Calculated properties

We ran DFT (PBEsol) on Ga3AlP4 in Amm2 (-1.5% biaxial strain in the (001) plane) (remark: without LO-TO splitting) and found that its highest-frequency Γ mode without LO–TO splitting is 443 cm-1.
When L12 YAl$_3$ is calculated with r2SCAN meta-GGA, the V/N is 19.1 A^3/atom.
When orthorhombic AgCuIn$_2$ in Pmm2, orthorhombic is calculated with LAK (remark: doubtful: it includes the strain energy of another functional's geometry), the ΔH$_f$ is 0.18 eV per atom.
We ran BLYP on NiWO4 in P2/c (+1.2% uniaxial strain along [100]) and found that its maximum local spin moment is 1.556 μ_B. Measurements on NiWO4 (P2/c) find an ordered moment of 2.25 μB (for Ni, by neutron diffraction, on a single crystal).
We ran r²SCAN+D4 on cuprite (Cu$_2$O) and found that its VRH shear modulus G is 6.52 GPa, its E$_{VRH}$ is 19.24 GPa, its c$_{11}$ is 146.7 GPa, its c$_{12}$ is 126.3 GPa and its c$_{44}$ is 4.78 GPa. As measured, Cu2O (Pn-3m) has a shear modulus of 10.35 GPa (cuprite), a Young's modulus of 30.12 GPa (cuprite, 293 K), a C11 of 121 GPa, a C12 of 105 GPa and a C44 of 12.1 GPa (pulse-echo).
We ran HSE06@PBE on orthorhombic SnS in Pnma, orthorhombic (-2% uniaxial strain along [001]) and found that its calculated lowest direct bandgap is 1.239 eV. In the lab, unstrained SnS (orthorhombic puckered-layer (Pmcn), Pnma) shows a smallest direct gap of 1.28 eV (300 K, polarized reflection/transmission).
When a sheet of Mo2Se3S is calculated with DFT (PBE), the calculated electronic band gap is 1.49 eV.
When monoclinic Co$_3$NiSi$_8$ in C2/m, monoclinic is calculated with DFT-LDA, the average DOS within approximately ±0.4 eV of the Fermi level is 0.282 states/eV per atom.
We ran GW (G0W0@PBE) on trigonal TiAsCl in P3m1, trigonal and found that its calculated lowest direct bandgap is 1.291 eV.
When monoclinic MnNiP$_2$S$_6$ in C2, monoclinic is calculated with HSE06 hybrid DFT, the magnetization M is 0.30 μB/atom.
When rhombohedral CoCu$_4$ in R$\bar{3}$m, rhombohedral is calculated with AM05 (remark: doubtful: it includes the strain energy of another functional's geometry), the ΔH$_f$ is 0.07 eV per atom.
We ran PET-OMAD-S+D3(BJ) (machine-learned potential) on orthorhombic GeSbSe in Pnna, orthorhombic and found that its ΔH$_f$ is -0.06 eV per atom.